Simulation summary

[r2SCAN+U] double perovskite tricalcium tungstate: shear modulus μ = 70 GPa, elastic modulus = 178 GPa
[r2SCAN] Ca3Ga2Si3O12 garnet: shear modulus μ = 94 GPa, elastic modulus = 236 GPa
[r2SCAN] MnAl3 [P-6m2]: shear modulus μ = 64 GPa, elastic modulus = 157 GPa
[r2SCAN+rVV10] ZnPo [F-43m]: shear modulus μ = 20 GPa, elastic modulus = 52 GPa
[r2SCAN+rVV10] monoclinic gallium(III) sulfide [Cc, No. 9]: shear modulus μ = 28 GPa, elastic modulus = 70 GPa
[r2SCAN] KBO2 (potassium metaborate) [R-3c, No. 167]: shear modulus μ = 15 GPa, elastic modulus = 41 GPa
[r2SCAN] CdIn2GeAs4 [I-42m, No. 121]: shear modulus μ = 30 GPa, elastic modulus = 76 GPa
[r2SCAN] Zr3Si [P42/n, No. 86]: shear modulus μ = 59 GPa, elastic modulus = 151 GPa
[r2SCAN+U] NiGeF6 [R-3, No. 148]: shear modulus μ = 41 GPa, elastic modulus = 92 GPa
[r2SCAN] Fe3GaAl2 [P4/mmm, No. 123]: shear modulus μ = 79 GPa, elastic modulus = 201 GPa
[r2SCAN] Pd2Te [Pnma, No. 62]: shear modulus μ = 16 GPa, elastic modulus = 47 GPa
[r2SCAN] MnFe3Al4 [P4/mmm, No. 123]: shear modulus μ = 74 GPa, elastic modulus = 187 GPa
[r2SCAN+rVV10] ScGeTe3 [P-31m, No. 162]: shear modulus μ = 17 GPa, elastic modulus = 42 GPa
[r2SCAN] NaAlSi3O8 [P-1]: shear modulus μ = 37 GPa, elastic modulus = 92 GPa [expt.: shear modulus 36 GPa (Hill average of elastic constants from surface acoustic waves), Young's modulus 74.9 GPa (albite, isotropic mean value for mineral)]
[r2SCAN] Au7Zn [Fm-3m]: shear modulus μ = 16 GPa, elastic modulus = 45 GPa
[r2SCAN] Fe31RhPd32 [I4/mmm, No. 139]: shear modulus μ = 70 GPa, elastic modulus = 186 GPa